{"formula": "MgZn₃O₄", "sg": "Amm2", "case": "+2.25% axial strain in the [001] direction", "xc": "LDA", "volume [Å^3/atom]": 12.2}
{"formula": "TiSi (titanium monosilicide)", "sg": "Cmmm", "xc": "AM05", "volume [Å^3/atom]": 14.0}
{"formula": "Sn4O7Te", "sg": "Pmm2", "xc": "MACE-MPA-0 (machine-learned potential)", "volume [Å^3/atom]": 15.7}
{"formula": "Ba₂TiSnO₆", "sg": "Fm3̄m", "xc": "PBE", "volume [Å^3/atom]": 13.8}
{"formula": "beta1-SiNi₃", "xc": "MACE-MPA-0 (machine-learned potential)", "volume [Å^3/atom]": 10.8}
{"formula": "WS₂ (tungsten(IV) sulfide)", "sg": "P2₁/c", "xc": "MACE-MPA-0 (machine-learned potential)", "volume [Å^3/atom]": 17.4, "lab value": "WS2 (R3m): volume 17.74 Å³/atom (diffraction)"}
{"formula": "Cu₂InGaSe₄", "sg": "I4̄", "case": "(100) biaxial strain, ε = +1.5%", "xc": "PBE", "volume [Å^3/atom]": 25.0}
{"formula": "Sc7AlN8", "sg": "P2/m", "xc": "PET-OMat-S (machine-learned potential)", "volume [Å^3/atom]": 11.2}
{"formula": "Zr₂CrB₂", "sg": "P4/mbm", "case": "ferromagnetic (100) sheets with alternating magnetization", "xc": "PBE", "volume [Å^3/atom]": 13.1}
{"formula": "h-ScN", "sg": "P63/mmc", "xc": "PBE", "volume [Å^3/atom]": 13.6, "lab value": "ScN (Fm-3m): volume 10.94 Å³/atom (diffraction)"}
{"formula": "SnGe₂O₆", "sg": "C2", "case": "(001) biaxial strain, ε = +2.4%", "xc": "PET-OMat-S (machine-learned potential)", "volume [Å^3/atom]": 16.2}
{"formula": "CuP2", "sg": "P21/c", "case": "+2.4% uniaxial strain along [010]", "xc": "r2SCAN", "volume [Å^3/atom]": 16.1, "lab value": "unstrained CuP2 (P21/c): volume 16.14 Å³/atom (diffraction)"}